compound  space group  case  theory  remark  result  measured
CoInSn  F-43m  -  LAK  -  average DOS within approximately ±0.2 eV of the Fermi level 0.769 states/eV per atom; Fermi velocity averaged over the Fermi surface 5.539 10⁵ m/s  -
PdAuSn  F-43m  lattice fixed to that of AgAuSn  r2SCAN  -  average DOS within approximately ±0.2 eV of the Fermi level 0.488 states/eV per atom; Fermi velocity averaged over the Fermi surface 8.964 10⁵ m/s  -
SrMgAuSi2  I-4m2  -  AM05  -  average DOS within approximately ±0.2 eV of the Fermi level 0.233 states/eV per atom  -
KMn2H7  Cmmm  -  PBEsol  -  average DOS within approximately ±0.2 eV of the Fermi level 0.303 states/eV per atom; spin polarisation near the Fermi level -45.42 %; maximum atom-resolved spin moment 2.423 μ_B  -
CaCo2As2  I4/mmm  -  HSE03  -  average DOS within approximately ±0.2 eV of the Fermi level 0.309 states/eV per atom; spin polarisation near the Fermi level 5.72 %; maximum atom-resolved spin moment 1.038 μ_B  ordered moment = 0.37 μB (for Co, 10 K, saturation magnetisation)
Ni<sub>2</sub>AgCu<sub>5</sub>  Pmm2  -  TASK  -  average DOS within approximately ±0.2 eV of the Fermi level 0.442 states/eV per atom  -
Au<sub>7</sub>Zn<sub>2</sub>  P-31m  lattice fixed to that of Au<sub>7</sub>Ni<sub>2</sub>  LDA  -  average DOS within approximately ±0.2 eV of the Fermi level 0.293 states/eV per atom  -
Ba2PtNi3  R-3m  -1% uniaxial strain along [0001]  PBEsol  -  average DOS within approximately ±0.2 eV of the Fermi level 0.482 states/eV per atom; E(ε) − E(0) 0.467 meV atom⁻¹; tension-positive uniaxial stress -0.911 GPa  -
Ta5WRu4  P4/mmm  -  LDA  -  average DOS within approximately ±0.2 eV of the Fermi level 1.038 states/eV per atom  -
YFe<sub>2</sub>GeP  I4mm  -  PBEsol  -  average DOS within approximately ±0.2 eV of the Fermi level 0.588 states/eV per atom  -
Ta<sub>6</sub>Mo  I4/mmm  -  SCAN+rVV10  -  average DOS within approximately ±0.2 eV of the Fermi level 1.179 states/eV per atom  -
MoP2  Cmc21  at 6 GPa  HISS  -  average DOS within approximately ±0.2 eV of the Fermi level 0.106 states/eV per atom  -
CuBeSe<sub>2</sub>  I-42d  -  PBEsol  -  average DOS within approximately ±0.2 eV of the Fermi level 0.664 states/eV per atom  -
TiPdCuIn  F-43m  -  r2SCAN  -  average DOS within approximately ±0.2 eV of the Fermi level 0.485 states/eV per atom; Fermi velocity averaged over the Fermi surface 3.531 10⁵ m/s; Voigt–Reuss–Hill shear modulus 37.35 GPa; E<sub>VRH</sub> 103.3 GPa; elastic stiffness coefficient c<sub>11</sub> 161.2 GPa; elastic stiffness coefficient c<sub>12</sub> 139.1 GPa  -
bcc Sn  -  -  r2SCAN  -  average DOS within approximately ±0.2 eV of the Fermi level 0.553 states/eV per atom; Fermi velocity averaged over the Fermi surface 15.48 10⁵ m/s; E − E(diamond structure) 247.6 meV atom⁻¹  -
VRu<sub>3</sub>  Pm-3m  lattice fixed to that of VCo<sub>3</sub>  LDA  -  average DOS within approximately ±0.2 eV of the Fermi level 0.813 states/eV per atom; Fermi velocity averaged over the Fermi surface 6.126 10⁵ m/s  -
VMnIrRh  Pmmm  +4.5% biaxial (001) strain at constant perpendicular cell length  LDA  doubtful  average DOS within approximately ±0.2 eV of the Fermi level 0.952 states/eV per atom; Fermi velocity averaged over the Fermi surface 3.875 10⁵ m/s; spin polarisation near the Fermi level -25.89 %; maximum atom-resolved spin moment 2.181 μ_B; magnetocrystalline anisotropy energy (positive for an easy axis) -0.267 meV atom⁻¹; K<sub>u</sub> -3.119 MJ/m³  -
Co<sub>2</sub>Cu<sub>5</sub>Al  R-3m  -1.5% [0001] uniaxial strain  PBEsol  -  average DOS within approximately ±0.2 eV of the Fermi level 0.639 states/eV per atom; spin polarisation near the Fermi level -45.15 %; maximum atom-resolved spin moment 1.556 μ_B; E(ε) − E(0) 2.216 meV atom⁻¹; tension-positive uniaxial stress -4.020 GPa  -
Sr<sub>2</sub>Ga<sub>2</sub>Bi  Cmmm  +3% biaxial (001) strain at constant perpendicular cell length  HSEsol+SOC  -  average DOS within approximately ±0.2 eV of the Fermi level 0.449 states/eV per atom; E(ε) − E(0) 15.45 meV atom⁻¹; avg. in-plane stress (+ = tension) 2.623 GPa  -
Mn<sub>2</sub>CoInN  P4/mmm  -  WC  -  average DOS within approximately ±0.2 eV of the Fermi level 0.915 states/eV per atom; spin polarisation near the Fermi level -16.31 %; maximum atom-resolved spin moment 1.512 μ_B  -
MoCu<sub>3</sub>Co<sub>2</sub>  P-6m2  -  AM05  -  average DOS within approximately ±0.2 eV of the Fermi level 0.979 states/eV per atom; spin polarisation near the Fermi level -48.95 %; maximum atom-resolved spin moment 1.763 μ_B  -
GdNi<sub>2</sub>P<sub>2</sub>  I4/mmm  uniaxially strained by +1.6% along [100], zero transverse strain  r2SCAN  -  average DOS within approximately ±0.2 eV of the Fermi level 0.314 states/eV per atom; spin polarisation near the Fermi level 1.00 %; maximum atom-resolved spin moment 6.782 μ_B  -
Mn<sub>2</sub>Rh<sub>3</sub>Sb  P-3m1  -  AM05  -  average DOS within approximately ±0.2 eV of the Fermi level 0.602 states/eV per atom; spin polarisation near the Fermi level -6.34 %; maximum atom-resolved spin moment 3.699 μ_B  -
Na2PbSnO4  P-6m2  -  PBEsol  -  average DOS within approximately ±0.2 eV of the Fermi level 0.106 states/eV per atom  -